DFT results

According to DFT (PBE), HfTi₂N₃ (P3̄m1) (remark: without LO-TO splitting) has a maximum zone-center phonon frequency (no LO-TO splitting) of 550 cm^-1.

According to DFT (PBEsol), In₂AlPAs₂ (Imm2) (remark: without LO-TO splitting) has a maximum zone-center phonon frequency (no LO-TO splitting) of 383 cm^-1.

According to DFT (PBE), ordered Ta₀.₅Nb₀.₅C (P6̄m2) (remark: without LO-TO splitting) has a maximum zone-center phonon frequency (no LO-TO splitting) of 677 cm^-1.

At the MEAM (force field) level, CoCu₂ (Fm3̄m) (remark: without LO-TO splitting) shows a maximum zone-center phonon frequency (no LO-TO splitting) of 275 cm^-1.

According to DFT (PBEsol), TiSiN₂O (Cc) (remark: without LO-TO splitting) has a maximum zone-center phonon frequency (no LO-TO splitting) of 947 cm^-1.

At the DFT (PBE) level, Ni₂Al₅ (R3̄m) (remark: without LO-TO splitting) shows a maximum zone-center phonon frequency (no LO-TO splitting) of 355 cm^-1.

According to PET-MAD-S 1.6 (machine-learned potential), VGe₂Sb (R3m) (remark: without LO-TO splitting) has a maximum zone-center phonon frequency (no LO-TO splitting) of 256 cm^-1.

According to MACE-MPA-0 (machine-learned potential), MnPdTe₂ (P3̄m1) (remark: without LO-TO splitting) has a maximum zone-center phonon frequency (no LO-TO splitting) of 127 cm^-1.

According to DFT (PBE), MgHf₂O₅ (Cmcm) (remark: without LO-TO splitting) has a maximum zone-center phonon frequency (no LO-TO splitting) of 725 cm^-1.

At the PET-OMat-S (machine-learned potential) level, Fe₂InSb (P2₁) (remark: without LO-TO splitting) shows a maximum zone-center phonon frequency (no LO-TO splitting) of 222 cm^-1.

According to PET-OMat-S (machine-learned potential), ordered In₀.₂Al₀.₈Sb (Imm2) (remark: without LO-TO splitting) has a maximum zone-center phonon frequency (no LO-TO splitting) of 308 cm^-1.

At the PET-OMat-S (machine-learned potential) level, Ge₂SbAuTe₅ (P3m1) (remark: without LO-TO splitting) shows a maximum zone-center phonon frequency (no LO-TO splitting) of 165 cm^-1.

At the DFT (PBEsol) level, ordered Hf₀.₅Ti₀.₅WO₄ (Cmmm) (remark: without LO-TO splitting) shows a maximum zone-center phonon frequency (no LO-TO splitting) of 780 cm^-1.

At the PET-OMat-S (machine-learned potential) level, TiNbSiGe (Cm) (remark: without LO-TO splitting) shows a maximum zone-center phonon frequency (no LO-TO splitting) of 396 cm^-1.

At the DFT (PBEsol) level, RhCo (P6₃/mmc) (remark: without LO-TO splitting) shows a maximum zone-center phonon frequency (no LO-TO splitting) of 275 cm^-1.

At the DFT-LDA level, ScFeCl₆ (R3) (remark: without LO-TO splitting) shows a maximum zone-center phonon frequency (no LO-TO splitting) of 342 cm^-1.

According to SevenNet-l3i5+D3(BJ) (machine-learned potential), BiSbTe₃ (P2/m) (remark: without LO-TO splitting) has a maximum zone-center phonon frequency (no LO-TO splitting) of 157 cm^-1. Experimentally, BiSbTe3 (alloy, R-3m) has a highest zone-centre phonon of 155.5 cm⁻¹ (Raman).

At the DFT (PBE) level, Te2As2S (C2/m) (remark: without LO-TO splitting) shows a maximum zone-center phonon frequency (no LO-TO splitting) of 255 cm^-1.

According to DFT (PBEsol), Mg₄AlSb (R3̄m) (remark: without LO-TO splitting) has a maximum zone-center phonon frequency (no LO-TO splitting) of 313 cm^-1.

According to PET-MAD-S 1.6 (machine-learned potential), InGa₂Sb₃ (I4̄m2) (remark: without LO-TO splitting) has a maximum zone-center phonon frequency (no LO-TO splitting) of 212 cm^-1.

At the MACE-MPA-0+D3(BJ) (machine-learned potential) level, ordered InP₀.₄As₀.₂Sb₀.₄ (R3m) (remark: without LO-TO splitting) shows a maximum zone-center phonon frequency (no LO-TO splitting) of 321 cm^-1.

At the DFT (PBEsol) level, ordered AlAs₀.₅Sb₀.₅ (P3m1) (remark: without LO-TO splitting) shows a maximum zone-center phonon frequency (no LO-TO splitting) of 354 cm^-1.

At the PET-MAD-S 1.6+D3(BJ) (machine-learned potential) level, ZnGeBr₆ (R3) (remark: without LO-TO splitting) shows a maximum zone-center phonon frequency (no LO-TO splitting) of 246 cm^-1.

At the PET-OMat-S+D3(BJ) (machine-learned potential) level, ordered HgSe₀.₄Te₀.₆ (C2) (remark: without LO-TO splitting) shows a maximum zone-center phonon frequency (no LO-TO splitting) of 164 cm^-1.